Calculated properties

Calculations on trigonal AlGeO3 (#162) with r²SCAN's harmonic phonons yield a zero-point shift of the gap at a fixed lattice, with r2SCAN's phonons of -466 meV and a shift of the gap at 300 K at a fixed lattice, with r2SCAN's phonons of -553 meV.

In the lab, Sr3Ge2As4 (P21/c) shows a volume of 27.21 Å³/atom (diffraction). With DFT (r2SCAN), we obtain for monoclinic Sr3Ge2As4 (#15) a volume of 28.0 Å³/atom.

With r²SCAN+rVV10, we obtain for Y5Tl2Bi2 (Cmce) (remark: the magnetic order is undecided) a magnetic moment of 0.11 μB/atom.

With r²SCAN, harmonic, we obtain for In2TeSe4 (I4/m) a lowest optical phonon at Γ (negative if imaginary) by r2SCAN of 53 cm⁻¹, a highest phonon at Γ without the LO shift by r2SCAN of 240 cm⁻¹, a lowest phonon among the waves that double the cell (negative if imaginary) by r2SCAN of 31 cm⁻¹, a most imaginary phonon (negative, or 0 if there is none) by r2SCAN of 0 cm⁻¹, a top of the phonon spectrum by r2SCAN of 242 cm⁻¹ and a mean phonon frequency by r2SCAN of 124 cm⁻¹.